Task: estimate the DFT-PBE result for defect chalcopyrite ZnIn₂Se₄ (+2% biaxial strain in (001), no Poisson relaxation).
Answer: lowest Γ-point phonon frequency excluding acoustic modes (imaginary reported as negative) 65.72 1/cm

Q: What does DFT-PBEsol give for a sheet of GaSb?
A: The lowest Γ-point phonon frequency excluding acoustic modes (imaginary reported as negative) is 48.36 1/cm.

Q: What does MACE-MPA-0 (machine-learned potential) give for HfTaC2 (P4/mmm)?
A: The lowest Γ-point phonon frequency excluding acoustic modes (imaginary reported as negative) is 140.0 1/cm.

Task: estimate the PW91 result for hexagonal HfB₂ (under biaxial strain of +2.4% in the (0001) plane).
Answer: lowest Γ-point phonon frequency excluding acoustic modes (imaginary reported as negative) 421.6 1/cm

Task: estimate the PET-OMat-S (machine-learned potential) result for ZrZn₃ (Pm-3m, #221).
Answer: lowest Γ-point phonon frequency excluding acoustic modes (imaginary reported as negative) 96.75 1/cm

Q: What does DFT (LDA) give for Sc3BSn (Pm-3m) (+2% uniaxial strain along [111])?
A: The lowest Γ-point phonon frequency excluding acoustic modes (imaginary reported as negative) is 119.1 1/cm.

Q: What does DFT-PBE give for tetragonal BaTiO₃ (P4mm, #99) (ε_[001] = -1.2%, uniaxial)?
A: The lowest Γ-point phonon frequency excluding acoustic modes (imaginary reported as negative) is -154.0 1/cm.

Q: What does SevenNet-0 (machine-learned potential) give for CoPt₂NiV₄ (Pm, #6)?
A: The lowest Γ-point phonon frequency excluding acoustic modes (imaginary reported as negative) is 76.76 1/cm.

Q: What does MACE-MPA-0 (machine-learned potential) give for ZnCdSc4O8 (F-43m)?
A: The lowest Γ-point phonon frequency excluding acoustic modes (imaginary reported as negative) is 115.8 1/cm.

Q: What does DFT-PBEsol give for MgGeN₂ (P3m1, #156) (under biaxial strain of +0.5% in the (0001) plane)?
A: The lowest Γ-point phonon frequency excluding acoustic modes (imaginary reported as negative) is 155.8 1/cm.

Task: estimate the DFT (LDA) result for PbGeO₂ (P4/nmm, #129).
Answer: lowest Γ-point phonon frequency excluding acoustic modes (imaginary reported as negative) -66.26 1/cm

Q: What does PET-OMAD-S (machine-learned potential) give for GaB₂As₂Sb (P3m1, #156)?
A: The lowest Γ-point phonon frequency excluding acoustic modes (imaginary reported as negative) is 64.49 1/cm.

Task: estimate the GFN1-xTB (tight binding) result for AgCuBr₂ (P3m1, #156).
Answer: lowest Γ-point phonon frequency excluding acoustic modes (imaginary reported as negative) 33.86 1/cm

Task: estimate the DFT-PBEsol result for CaAuAs (P63/mmc).
Answer: lowest Γ-point phonon frequency excluding acoustic modes (imaginary reported as negative) -34.87 1/cm

Task: estimate the DFT-PBEsol result for Cd₂MgS₃ (I-4m2, #119) (in the unit cell of Cd₂MgSe₃).
Answer: lowest Γ-point phonon frequency excluding acoustic modes (imaginary reported as negative) 57.06 1/cm

Q: What does DFT-PBE give for ordered RuGe₀.₅Si₀.₅ (Fm-3m, #225)?
A: The lowest Γ-point phonon frequency excluding acoustic modes (imaginary reported as negative) is 176.0 1/cm.

Q: What does revPBE+D3(BJ) give for TlPI4 (Cmmm)?
A: The lowest Γ-point phonon frequency excluding acoustic modes (imaginary reported as negative) is -101.2 1/cm.

Q: What does DFT (LDA) give for ordered W₀.₅Mo₀.₅S₂ (P-6m2, #187) (under biaxial strain of +1% in the (0001) plane)?
A: The lowest Γ-point phonon frequency excluding acoustic modes (imaginary reported as negative) is 34.04 1/cm.

Q: What does DFT-PBEsol give for CoCu (P-6m2, #187)?
A: The lowest Γ-point phonon frequency excluding acoustic modes (imaginary reported as negative) is 122.7 1/cm.

When ThGeO4 (I41/amd) is measured, the refractive index is 1.954 (at 589 nm, along c, polarizing microscope).
Task: estimate the DFT-r2SCAN result for zircon-type ThGeO₄.
Answer: lowest Γ-point phonon frequency excluding acoustic modes (imaginary reported as negative) 107.3 1/cm, orientationally averaged electronic relative permittivity εr,∞ 3.724, long-wavelength index of refraction (isotropic average) 1.930 and refractive index difference ne − no 0.077

Task: estimate the vdW-DF2 result for InB₃N₄ (P-43m, #215).
Answer: lowest Γ-point phonon frequency excluding acoustic modes (imaginary reported as negative) 273.3 1/cm

Q: What does PET-OMat-S+D3(BJ) (machine-learned potential) give for In2SeS (R3m) (+1.5% uniaxial strain along [0001])?
A: The lowest Γ-point phonon frequency excluding acoustic modes (imaginary reported as negative) is 46.23 1/cm.

Task: estimate the PET-MAD-S 1.6 (machine-learned potential) result for BaY₂Zr (P-6m2, #187).
Answer: lowest Γ-point phonon frequency excluding acoustic modes (imaginary reported as negative) 25.09 1/cm

Task: estimate the PET-OMat-S (machine-learned potential) result for HgMn₅Se₂Te₄ (P3m1, #156).
Answer: lowest Γ-point phonon frequency excluding acoustic modes (imaginary reported as negative) 17.58 1/cm

Q: What does MACE-MPA-0 (machine-learned potential) give for Pd₃Fe (I4/mmm, #139)?
A: The lowest Γ-point phonon frequency excluding acoustic modes (imaginary reported as negative) is 130.3 1/cm.

Task: estimate the DFT-PBE result for WMnO₄ (Cmmm, #65).
Answer: lowest Γ-point phonon frequency excluding acoustic modes (imaginary reported as negative) 101.6 1/cm

Task: estimate the PET-OMat-S (machine-learned potential) result for Cd3Mg3P4 (P-42m).
Answer: lowest Γ-point phonon frequency excluding acoustic modes (imaginary reported as negative) -68.84 1/cm

Q: What does DFT-PBE give for Na3OI (Pm-3m) (-1.2% biaxial strain in the (001) plane)?
A: The lowest Γ-point phonon frequency excluding acoustic modes (imaginary reported as negative) is 96.91 1/cm, the orientationally averaged electronic relative permittivity εr,∞ is 3.671, the long-wavelength index of refraction (isotropic average) is 1.916 and the refractive index difference ne − no is 0.008.

Task: estimate the DFT-PBEsol result for wurtzite InP (P63mc) (-1% biaxial strain in the (0001) plane).
Answer: lowest Γ-point phonon frequency excluding acoustic modes (imaginary reported as negative) 49.39 1/cm

As measured, unstrained Ta2O5 (phase not stated) has an electronic permittivity of 4.84 (from refractive index squared).
Q: What does DFT-PBE give for Ta₂O₅ (Cmmm, #65) (ε_[001] = -1.6%, uniaxial)?
A: The lowest Γ-point phonon frequency excluding acoustic modes (imaginary reported as negative) is -106.8 1/cm and the orientationally averaged electronic relative permittivity εr,∞ is 5.362.

Q: What does PET-OMAD-S (machine-learned potential) give for TiMo (Cmmm, #65) (shear strain of +2.25% between the [100] and [010] directions)?
A: The lowest Γ-point phonon frequency excluding acoustic modes (imaginary reported as negative) is 176.8 1/cm.

Task: estimate the DFT-PBEsol result for Sc₂AlN₃ (Immm, #71) (under biaxial strain of +3% in the (001) plane).
Answer: lowest Γ-point phonon frequency excluding acoustic modes (imaginary reported as negative) -148.4 1/cm